{"formula": "BaScGeSi", "sg": "Amm2, no. 38", "xc": "PBE", "V/N [Å³/atom]": 27}
{"formula": "zinc germanium nitride", "sg": "R3m, no. 160", "xc": "PET-OMat-S+D3(BJ) (machine-learned potential)", "V/N [Å³/atom]": 12, "lab value": "ZnGeN2 (Pna21): volume 11.40 Å³/atom (diffraction)"}
{"formula": "SrZn2AsSb", "sg": "P3m1, no. 156", "xc": "PBEsol", "V/N [Å³/atom]": 24}
{"formula": "Ir2RhAl3", "sg": "P-3m1, no. 164", "xc": "PBE", "V/N [Å³/atom]": 14}
{"formula": "CdSnAsP", "sg": "Cc, no. 9", "xc": "r2SCAN", "V/N [Å³/atom]": 27}
{"formula": "ordered GeTe0.25S0.75", "sg": "R3m, no. 160", "xc": "PBE", "V/N [Å³/atom]": 24}
{"formula": "monteponite (cadmium oxide)", "xc": "PBEsol", "V/N [Å³/atom]": 13, "lab value": "volume 12.94 Å³/atom (diffraction)"}
{"formula": "Hf3Fe3PbGe2", "sg": "P-62m", "xc": "SevenNet-0 (machine-learned potential)", "V/N [Å³/atom]": 17}
{"formula": "SnSi4C3Ge2", "sg": "R3m, no. 160", "xc": "PBE", "V/N [Å³/atom]": 16}
{"formula": "Ca6N2BiSb", "sg": "Fm-3m, no. 225", "xc": "PET-OMAD-S+D3(BJ) (machine-learned potential)", "V/N [Å³/atom]": 21}
{"formula": "germanium dioxide", "sg": "P6_422, no. 181", "xc": "SevenNet-l3i5 (machine-learned potential)", "V/N [Å³/atom]": 17, "lab value": "GeO2 (P42/mnm): volume 9.26 Å³/atom (diffraction)"}
{"formula": "AgCoAlO3", "sg": "Imm2, no. 44", "xc": "CHGNet 0.3.0 (machine-learned potential)", "remark": "not the ground state", "V/N [Å³/atom]": 12}
{"formula": "gallium selenide", "sg": "P-1, no. 2", "xc": "PBE+D3(BJ)", "V/N [Å³/atom]": 24, "lab value": "GaSe (P63/mmc): volume 24.13 Å³/atom (diffraction)"}
{"formula": "PdNiGeSi", "sg": "Pmn21", "xc": "PBEsol", "V/N [Å³/atom]": 14}
{"formula": "magnesium tin nitride", "sg": "P3m1, no. 156", "xc": "PBE", "V/N [Å³/atom]": 14}
{"formula": "TaRu", "sg": "R-3m, no. 166", "xc": "MACE-MPA-0 (machine-learned potential)", "V/N [Å³/atom]": 16, "lab value": "TaRu (P4/mmm): volume 15.79 Å³/atom (diffraction)"}
{"formula": "Ni3Te4", "sg": "C2/m, no. 12", "xc": "MACE-MPA-0 (machine-learned potential)", "V/N [Å³/atom]": 21}
{"formula": "MnCoPd2", "sg": "Pmmm", "xc": "PBE", "V/N [Å³/atom]": 14}
{"formula": "cesium tin iodide", "sg": "R-3m, no. 166", "xc": "BLYP+D3", "V/N [Å³/atom]": 49, "lab value": "CsSnI3 (Pnma): volume 43.59 Å³/atom (300 K, diffraction)"}
{"formula": "Al4TeSeS2", "sg": "Pm", "xc": "SevenNet-l3i5 (machine-learned potential)", "V/N [Å³/atom]": 27}
{"formula": "Pt3Li2", "sg": "C2/m", "xc": "PET-OMat-S (machine-learned potential)", "V/N [Å³/atom]": 14}
{"formula": "MgCdZn4O6", "sg": "Cm, no. 8", "xc": "SevenNet-l3i5 (machine-learned potential)", "V/N [Å³/atom]": 13}
{"formula": "ordered InSb0.5As0.25P0.25", "sg": "P-42m, no. 111", "xc": "PET-OMAD-S (machine-learned potential)", "V/N [Å³/atom]": 31}
{"formula": "BiSb5Te9", "sg": "Cm, no. 8", "xc": "MACE-MPA-0+D3(BJ) (machine-learned potential)", "V/N [Å³/atom]": 32}